Ge$_2$SbScTe$_5$ (P3m1); rVV10; hole mass (harmonic mean over directions) 0.160 m_e
GeRu$_4$Si$_3$ (R3); r²SCAN; bulk modulus 212 GPa
CoAgInSb (Pmn21); PET-OMat-S (machine-learned potential); volume 20.3 Å³/atom
Heusler LiNi$_2$Sn; PBE; volume 13.6 Å³/atom; vs measured: volume = 13.25 Å³/atom (diffraction)
MnNi4Co5 (P3m1), -1.5% uniaxial strain along [1-100]; MEAM (force field); volume 11.1 Å³/atom
GaIn$_3$SSe$_3$ (P3m1); PBE+D3(BJ); theoretical band gap 0.44 eV
SrTiO3 (P4/mbm), +1.6% biaxial strain in the (110) plane; GLLB-SC; theoretical smallest direct gap 3.892 eV; vs measured: unstrained SrTiO3 (cubic perovskite): smallest direct gap = 3.75 eV (298 K, Gamma-Gamma)
CoNiPtSi6 (No. 44); MACE-MPA-0 (machine-learned potential); volume 14.2 Å³/atom
AsGa$_2$InP$_2$ (Cm); r²SCAN; lattice constant a 13.27 Å; lattice constant b 4.001 Å; lattice constant c 5.687 Å; density 4.755 g/cm³; mean distance to the nearest neighbour 2.405 Å; β of the conventional cell 115.2 °
GaInO$_6$Y$_2$ (P$\bar{6}$m2), -1% [11$\bar{2}$0] uniaxial strain; PBEsol; lattice constant c 11.85 Å; density 5.800 g/cm³; mean distance to the nearest neighbour 2.056 Å; shortest distance from In to its first shell of neighbours 2.065 Å; longest distance from In to its first shell of neighbours 2.126 Å; mean transverse strain 0.353 %
Ba$_3$HfO$_9$Zr$_2$ (Cmmm), -3% (001) biaxial strain; PBEsol; theoretical band gap 3.17 eV
N$_6$NbTa$_4$V (P$\bar{6}$); PBEsol; theoretical band gap 0.00 eV
VSeTe (P-6m2); PBEsol; net moment 0.26 μB/atom
TiNbC2 (P4/mmm); PBEsol; volume 10.5 Å³/atom
AlO$_3$Y (R$\bar{3}$c); SevenNet-0+D3(BJ) (machine-learned potential) (remark: without LO-TO splitting); top optical phonon 758 cm-1
AlBMn$_3$ (Pm$\bar{3}$m), under 10 GPa pressure; PBE; lattice constant a 3.823 Å; density 6.022 g/cm³; mean distance to the nearest neighbour 2.070 Å; mean distance from the B site to its 6 nearest neighbours 1.911 Å
Al$_3$CoTaTi (Amm2), +0.75% (010) biaxial strain; vdW-DF-cx; volume 14.9 Å³/atom
O$_2$Si (P6$_2$22); PBE; mean electron mass 0.52 m_e; vs measured: O2Si (amorphous): electron mass = 0.5 m_e (film, tunnelling effective mass, thermally grown thin oxide, Fowler-Nordheim tunnelling)
AlCdGaS$_4$ (I$\bar{4}$); rev-vdW-DF2; mean electron mass 0.23 m_e
Li6WO6 (R-3); PBE; lattice constant a 5.742 Å; lattice constant c 13.70 Å; density 4.093 g/cm³; mean distance to the nearest neighbour 1.920 Å
S$_2$Se$_2$SnTi, free-standing 2D crystal; PBE; energy of formation -0.73 eV/atom
Co$_4$Fe$_5$Ni (R$\bar{3}$m), +0.75% (0001) biaxial strain; PBEsol; volume 11.1 Å³/atom
AgAuF4 (I4/mcm), +1% biaxial strain in the (001) plane; PBE0@PBE; theoretical smallest direct gap 3.909 eV
La$_2$O$_6$SnTi (R$\bar{3}$); SevenNet-l3i5 (machine-learned potential); volume 14.6 Å³/atom